Simulation summary

Calculations on the copper telluride Cu₃Te₂ in R32, No. 155 with DFT (PBEsol) (remark: without LO-TO splitting) yield a highest zone-center phonon of 217 cm-1.

Calculations on AuAsTe₄ in C2/m, No. 12 (pressure: 3 GPa) with PET-OMat-S (machine-learned potential) (remark: without LO-TO splitting) yield a highest zone-center phonon of 137 cm-1.

Calculations on the platinum boride PtB in P6₃/mmc, No. 194 with DFT (r2SCAN) (remark: doubtful; without LO-TO splitting) yield a highest zone-center phonon of 644 cm-1.

Calculations on Sr2AlVO6 in Fm-3m with hybrid DFT (HSE06) (remark: without LO-TO splitting) yield a highest zone-center phonon of 833 cm-1.

Calculations on the Ta-Pd compound TaPd in P4/nmm, No. 129 with EAM (force field) (remark: doubtful: it relaxed to a cell whose proportions differ from the given one's by over 8%; without LO-TO splitting) yield a highest zone-center phonon of 163 cm-1.

With hybrid DFT (HSE06), we obtain for the Ti-Ru-Cu compound TiRuCu₂ in P4/mmm, No. 123 (remark: without LO-TO splitting) a highest zone-center phonon of 251 cm-1.

Calculations on the nickel aluminum carbide Ni₈Al₃C in P422, No. 89 with PET-OMat-S (machine-learned potential) (remark: without LO-TO splitting) yield a highest zone-center phonon of 533 cm-1.

With PET-OMat-S (machine-learned potential), we obtain for the Hg-Cu compound HgCu₄ in I4/m, No. 87 (uniaxial strain ∥ [110]: +1%) (remark: without LO-TO splitting) a highest zone-center phonon of 185 cm-1.

Calculations on LaPdSi in I41md (+1.5% uniaxial strain along [110]) with DFT (r2SCAN) (remark: without LO-TO splitting) yield a highest zone-center phonon of 304 cm-1.

With DFT (PBEsol), we obtain for the osmium germanide OsGe in P2₁3, No. 198 (remark: without LO-TO splitting) a highest zone-center phonon of 310 cm-1.

With DFT (r2SCAN), we obtain for the scandium potassium fluoride ScKF₄ in P4/mmm, No. 123 (at the lattice parameters of ScAgF₄) (remark: without LO-TO splitting) a highest zone-center phonon of 493 cm-1.

With MACE-MPA-0 (machine-learned potential), we obtain for BaMgYWO₆ in Cm, No. 8 (remark: without LO-TO splitting) a highest zone-center phonon of 726 cm-1.

Calculations on the nickel indium antimonide Ni₂InSb in P6̄m2, No. 187 with DFT (PBEsol) (remark: without LO-TO splitting) yield a highest zone-center phonon of 260 cm-1.

With GFN1-xTB (tight binding), we obtain for In4As3Bi in Amm2 (remark: without LO-TO splitting) a highest zone-center phonon of 208 cm-1.

With hybrid DFT (HSE06), we obtain for FeGa in Cmcm (remark: not the ground state; without LO-TO splitting) a highest zone-center phonon of 276 cm-1.

With DFT (r2SCAN), we obtain for Ga₂AlP₂Sb in I4̄m2, No. 119 (remark: without LO-TO splitting) a highest zone-center phonon of 415 cm-1.

Calculations on the titanium zinc indium oxide Ti₄ZnInO₂ in P6̄m2, No. 187 (+1.2% isotropic strain within the (101̄0) plane) with PET-OMAD-S (machine-learned potential) (remark: without LO-TO splitting) yield a highest zone-center phonon of 504 cm-1.

With DFT (PBEsol), we obtain for the strontium zirconium lead oxide Sr₄ZrPb₃O₁₂ in P1̄, No. 2 (+1.6% biaxial strain in (010), no Poisson relaxation) (remark: without LO-TO splitting) a highest zone-center phonon of 648 cm-1.

Calculations on the manganese silicide Mn₃Si in Fm3̄m, No. 225 (uniaxial strain ∥ [001]: -2.4%) with PET-OMat-S (machine-learned potential) (remark: without LO-TO splitting) yield a highest zone-center phonon of 362 cm-1.

Calculations on the Ca-La-Co-Cu compound CaLaCoCu in Amm2, No. 38 with DFT (r2SCAN) (remark: without LO-TO splitting) yield a highest zone-center phonon of 189 cm-1.

In experiments on Zn2TiO4 (alloy, Fd-3m), the highest zone-centre phonon is 721 cm⁻¹ (295 K, polarized Raman). With DFT (PBEsol), we obtain for Zn2TiO4 in Fd-3m (remark: without LO-TO splitting) a highest zone-center phonon of 741 cm-1.

Calculations on the titanium vanadium carbide TiV₂C in Cmcm, No. 63 with SevenNet-l3i5 (machine-learned potential) (remark: doubtful: it relaxed to a cell whose proportions differ from the given one's by over 8%; without LO-TO splitting) yield a highest zone-center phonon of 618 cm-1.

Calculations on SrCaBr2 in R-3m with DFT-LDA (remark: without LO-TO splitting) yield a highest zone-center phonon of 192 cm-1.

Calculations on PtCuAl4 in R-3m with MACE-MPA-0 (machine-learned potential) (remark: without LO-TO splitting) yield a highest zone-center phonon of 285 cm-1.

With MACE-MPA-0 (machine-learned potential), we obtain for the nickel manganese chromium selenide NiMnCr₄Se₈ in F4̄3m, No. 216 (remark: without LO-TO splitting) a highest zone-center phonon of 252 cm-1.

Calculations on Li₂Al₂SSe₃ in C2, No. 5 with DFT (PBEsol) (remark: without LO-TO splitting) yield a highest zone-center phonon of 411 cm-1.

With hybrid DFT (HSE06), we obtain for TiAg in Pmma (-1.2% biaxial strain in the (010) plane) (remark: without LO-TO splitting) a highest zone-center phonon of 230 cm-1.

With DFT (PBEsol), we obtain for CsK₄CuO₂Se in P4/mmm, No. 123 (+1.5% [001] uniaxial strain, lateral dimensions fixed) (remark: without LO-TO splitting) a highest zone-center phonon of 617 cm-1.

With DFT (PBEsol), we obtain for Ag2CuIn in P4/mmm (remark: without LO-TO splitting) a highest zone-center phonon of 177 cm-1.

With GFN1-xTB (tight binding), we obtain for Pt8Ag in I4/mmm (remark: without LO-TO splitting) a highest zone-center phonon of 158 cm-1.

Calculations on the titanium cobalt silicide TiCoSi in P4/nmm, No. 129 with hybrid DFT (HSE06) (remark: without LO-TO splitting) yield a highest zone-center phonon of 439 cm-1.

With DFT (PBEsol), we obtain for the calcium lead oxide CaPbO₃ in R3̄, No. 148 (at the lattice parameters of CaSnO₃) (remark: without LO-TO splitting) a highest zone-center phonon of 600 cm-1.